Calculated properties

Within PBE+D3(BJ), Bi2Sb2STeSe4 (space group Cm) is found to have a volume per atom of 27.8 Å3/atom.

MnSnO3 (space group R3c) was studied in rigid-ion Morse (force field) (remark: not the ground state), where its volume per atom equals 11.8 Å3/atom. In the lab, MnSnO3 (R-3) shows a volume of 12.02 Å³/atom (diffraction).

Zr2SnGeO8 (space group Immm) was studied in SevenNet-l3i5 (machine-learned potential), where its volume per atom equals 12.3 Å3/atom.

Within DFT-PBEsol, LiCuS (space group P4_2/mmc) is found to have a volume per atom of 13.9 Å3/atom.

SrCaPb2O6 (space group I-42m) was studied in vdW-DF-cx, where its volume per atom equals 14.8 Å3/atom.

Ti3WCu4 (space group I4mm) was studied in DFT-PBE, where its volume per atom equals 14.3 Å3/atom.

Within DFT-PBE, Rh (space group Fm-3m) is found to have a volume per atom of 14.0 Å3/atom. Measurements on it find a volume of 13.75 Å³/atom (diffraction).

Within PET-OMAD-S (machine-learned potential), AlGaS3 (space group R3c) is found to have a volume per atom of 17.5 Å3/atom.